First-principles data

Calculations on Zn3BeS4 in I-42m, No. 121 with r²SCAN+rVV10 yield a density ρ of 3.85 g/cm³, an energy above the convex hull of competing phases of 10 meV per atom and an energy of cohesion of 3.68 eV atom⁻¹.
Calculations on Li2HfS3 in Immm with rev-vdW-DF2 yield a formation enthalpy of -1.59 eV atom⁻¹.
Calculations on NaLi4F5 in R-3m, No. 166 with HSE06 hybrid DFT yield a formation enthalpy of -2.98 eV atom⁻¹.
Calculations on EuTiTaO6 in Cm with the Hubbard-I limit (on PBEsol, with multiplets scaled to measurement) yield a lanthanide valence in the Hubbard-I approximation of 3 and a CT energy (filled bands → 4f) of 3.32 eV.